Crystal & Space group & Case & Theory & Remark & Result & measured \\
\hline
InGa2Sb3 & Imm2 & (010) surface, 6.7 Å film & DFT (PBE) & - & surface energy per unit area 0.44 J/m2 & - \\
Zn4GeSiO8 & No. 82 & neutral oxygen-site vacancy (next to 1 Si), 28-atom simulation cell & DFT (PBEsol) & - & largest displacement magnitude among host-lattice atoms 0.352 Å & - \\
ilmenite-type magnesium metastannate & - & (11-20) surface plane, d_slab = 10.7 Å & DFT (PBE) & - & mean nearest-neighbor separation 2.032 Å; film thickness measured between the outermost atomic centers 10.10 Å; shortest interatomic distance d_min 1.924 Å & - \\
HfZr3O8 & No. 121 & neutral oxygen-site vacancy (next to 1 Hf and 1 Zr), 24-site supercell, all Δμ = 0 relative to the elemental phases & DFT (PBE) & - & E_form 5.79 eV & - \\
ditantalum pentoxide (Ta2O5) & No. 59 & (100) surface plane, d_slab = 3.8 Å & DFT (PBEsol) & - & electron affinity (EA) 3.83 eV & Ta2O5 (phase not stated): electron affinity 3.3 eV \\
tetragonal lanthanum orthoniobate & - & (001) surface plane, d_slab = 8.8 Å & DFT-LDA & - & calculated bandgap energy 3.79 eV & bulk LaNbO4 (monoclinic fergusonite, C2/c): band gap 4.35 eV (powder, UV-vis diffuse reflectance) \\
GeSi2N4 & No. 11 & (010) surface plane, d_slab = 7.4 Å & HSE06@PBE & - & valence band maximum below the vacuum level 6.73 eV & - \\
Al4PAs3 & No. 38 & neutral arsenic-site vacancy (site 2 of 2), 32-site supercell, all Δμ = 0 relative to the elemental phases & SevenNet-0 (machine-learned potential) & - & E_form 3.37 eV & - \\
Ru2CoCuAl8 & No. 123 & - & DFT (PBE) & - & incompressibility 118 GPa & - \\
magnesium diiodide (MgI2) & - & chlorine-for-iodine substitution in a sheet, 1 in every 24 substituted & DFT (PBE) & - & electron affinity (EA) 2.83 eV & - \\
LiCoAs & No. 129 & (001) surface plane, d_slab = 18.2 Å & DFT-LDA & - & N(E) within ~0.2 eV of EF 0.823 states/eV per atom & - \\
SnGe & F-43m & (110) surface, 11.0 Å film, hydrogen-capped & DFT (PBE) & - & valence band maximum below the vacuum level 4.49 eV & - \\
tantalum(IV) carbide (TaC) & - & thin film exposing the (001) face, thickness ~9 Å, Nb replacing the outermost Ta atoms & DFT (PBE) & - & electron work function 3.34 eV & - \\
HfTiN2 & P-6m2 & neutral Hf vacancy, 36-atom cell, from the pure elements & DFT-LDA & doubtful: it includes the strain energy of another functional's geometry & E_form 4.45 eV & - \\
SnSi2S3O3 & No. 1 & - & DFT (PBEsol) & - & mean nearest-neighbor distance dNN(S) 2.134 Å & - \\
BiSb3Se2Te4 & Cm & (010) surface, 6.3 Å film & PET-OMat-S (machine-learned potential) & - & surface energy per unit area 0.27 J/m2 & - \\
Bi2Te3 & R-3m & sheet, 1 layer & PBEsol+D3(BJ) & - & valence band maximum below the vacuum level 5.40 eV & Bi2Te3 (R-3m): ionisation energy 5.3 eV (photoemission threshold) \\
monoclinic InSe & C2/m & sheet, 1 layer & DFT-LDA & - & direction-averaged hole mass mh (harmonic mean) 0.615 m₀ & - \\
CdHgBe2S4 & No. 156 & (11-20) surface plane, d_slab = 7.5 Å & r2SCAN+SOC & doubtful: it includes the strain energy of another functional's geometry & surface energy per unit area 0.12 J/m2 & - \\
Hf2ZrS4Se2 & No. 12 & arsenic-for-selenium substitution, As doping level: 25% & r2SCAN+D3(BJ) & - & cell parameter a 13.38 Å; lattice constant b 3.653 Å; lattice parameter c 8.727 Å; ⟨d⟩ from the doped site to its 3 NNs 2.668 Å; change in cell volume per atom -1.723 % & - \\
Hf2Ga & No. 140 & neutral gallium interstitial, 24-atom cell, Hf-rich growth conditions & DFT (PBE) & - & E_form 3.19 eV & - \\
SnGe3 & No. 160 & (11-20) surface plane, 8.5-Å-thick slab passivated with hydrogen & DFT (PBE) & - & nucleus-to-nucleus film thickness excluding hydrogen atoms 6.495 Å; d_min (non-H atoms only) 2.476 Å & - \\
CeAgCuGe2 & No. 119 & - & MACE-MPA-0 (machine-learned potential) & - & incompressibility 86 GPa & - \\
Ba2CuO3 & Immm & (001) surface, 19.4 Å film & DFT (PBE) & doubtful & N(E) within ~0.2 eV of EF 0.122 states/eV per atom & - \\